First-principles data

monoclinic ordered Hg0.2Zn0.8S0.6Se0.4 in Cm, (0001) plane strained biaxially by -2% by WC → volume per atom 21 Å^3/atom
trigonal ordered Ga0.5Al0.5P in P3m1 by PET-MAD-S 1.6 (machine-learned potential) (remark: without LO-TO splitting) → ω_max(Γ) 434 cm⁻¹
trigonal ordered Cd0.5Hg0.5Se in P3m1 by DFT (PBE) → volume per atom 30 Å^3/atom
orthorhombic AlGa3N3Sb in Pmm2 by DFT-LDA → volume per atom 15 Å^3/atom
Sc2O2Se in I4/mmm by SevenNet-0 (machine-learned potential) (remark: without LO-TO splitting) → ω_max(Γ) 535 cm⁻¹
Heusler AuCuZn2, [111] axis strained by +2%, remaining dimensions unchanged by DFT (PBE) → density of states within about 0.2 eV of the Fermi energy 0.249 states/eV per atom, mean carrier speed at the Fermi energy 13.49 10⁵ m/s
Sc2CoHfGe3 in Pnma by DFT (PBE) → heat of formation -0.7 eV per atom
L10 CoPd by MACE-MPA-0 (machine-learned potential) → volume per atom 13 Å^3/atom
orthorhombic AgAs2Ga2 in Cmmm by DFT-LDA (remark: doubtful: the k-mesh, or the interpolation on it, may be too coarse) → density of states within about 0.2 eV of the Fermi energy 0.407 states/eV per atom
Nb4Ga3Al in Pmmm by DFT (PBEsol) → density of states within about 0.2 eV of the Fermi energy 0.541 states/eV per atom
orthorhombic MoTi in Cmmm by DFT (PBE) → largest Ti–ligand distance in the first coordination shell 3.175 angstrom
orthorhombic ordered W0.75Mo0.25O3 in Pmm2 by DFT (PBEsol) → length of lattice vector a 5.320 angstrom, b lattice parameter 10.64 angstrom, lattice parameter c 3.937 angstrom, ρ 6.253 g/cc, average nearest-neighbor distance 1.826 angstrom, d_min(Mo–first shell) 1.719 angstrom
rhombohedral MgO6SnZn3 in R3m by LAK (remark: doubtful: it includes the strain energy of another functional's geometry) → heat of formation -2.0 eV per atom
rhombohedral AgCo3Fe2O8 in R3m by r2SCAN meta-GGA → theoretical k-mesh bandgap (can be wider than the actual bandgap, values under 0.1 eV given as 0) 0.80 eV
cubic GeLi3 in Fm-3m by RPBE → mean carrier speed at the Fermi energy 7.417 10⁵ m/s
tetragonal NbO4Ti in P-4m2 by DFT (PBE) → density of states within about 0.2 eV of the Fermi energy 0.654 states/eV per atom, DOS spin polarization near E_F 89.38 %, largest single-site spin moment (m_max) 0.482 Bohr magnetons
orthorhombic CNNb2 in Pmmm by WC → density of states within about 0.4 eV of the Fermi energy 0.424 states/eV per atom
hexagonal AsBInN in P-6m2 by PET-MAD-S 1.6+D3(BJ) (machine-learned potential) → single-crystal elastic constant C44 6.47 GPa, Voigt-Reuss-Hill Poisson ratio ν_VRH 0.288
BrISn, two-dimensional structure by DFT (PBEsol) → conduction-band effective mass 0.28 m₀
σ-Ni2O7P2 by DFT (PBEsol) (remark: not the ground state) → largest single-site spin moment (m_max) 1.619 Bohr magnetons
TiVMoN3 in P3m1, at 6 GPa by DFT (PBEsol) → density of states within about 0.2 eV of the Fermi energy 0.490 states/eV per atom
orthorhombic ordered CdSe0.25Te0.75 in Pmm2, (100) plane strained biaxially by -4.5% by DFT (PBEsol) → volume per atom 31 Å^3/atom
BP, two-dimensional structure by WC → theoretical E_g (direct) 0.872 eV
t-O2Zr, +2% [110] uniaxial strain by rigid-ion Morse (force field) (remark: doubtful) → strain energy 8.511 meV atom⁻¹, uniaxial normal stress (compression negative) 12.30 GPa
hexagonal CrNb3S6 in P6_322, FM spin arrangement by DFT (PBEsol) (remark: doubtful) → net magnetic moment μ 0.3 μ_B/atom; vs measured: CrNb3S6 (sqrt3 x sqrt3 Cr-intercalated 2H-NbS2, P6322): saturation moment per atom = 0.29 μB (4.2 K, M(H) magnetometry)
tetragonal ordered Zr0.5Ti0.5CoAs in P-4m2 by DFT-LDA → theoretical E_g (direct) 1.428 eV
triclinic BO4P in P1 by revPBE+D3(BJ) → theoretical energy band gap 5.6 eV
tetragonal Hf2NiRu in P4/mmm, (001) in-plane biaxial strain of +2%, no out-of-plane cell relaxation by DFT (PBE) → density of states within about 0.2 eV of the Fermi energy 0.719 states/eV per atom, mean in-plane stress σ_∥ (positive = tensile) 7.401 GPa
monoclinic As5Hf5O2 in C2/m by DFT-LDA → density of states within about 0.4 eV of the Fermi energy 0.438 states/eV per atom
Bi2Sb in C2/m, -1% uniaxial strain along [001] by DFT (PBEsol) → largest Sb–ligand distance in the first coordination shell 3.405 angstrom, average transverse strain 0.398 %
tetragonal LiO2Sc in P4_12_12 by MACE-MPA-0+D3(BJ) (machine-learned potential) → heat of formation -3.0 eV per atom
MgZn2-type Fe2Sc, (10-10) in-plane biaxial strain of -3%, no out-of-plane cell relaxation by DFT (PBEsol) → density of states within about 0.4 eV of the Fermi energy 0.994 states/eV per atom, DOS spin polarization near E_F -1.36 %, largest single-site spin moment (m_max) 1.229 Bohr magnetons, strain energy 26.79 meV atom⁻¹, mean in-plane stress σ_∥ (positive = tensile) -11.47 GPa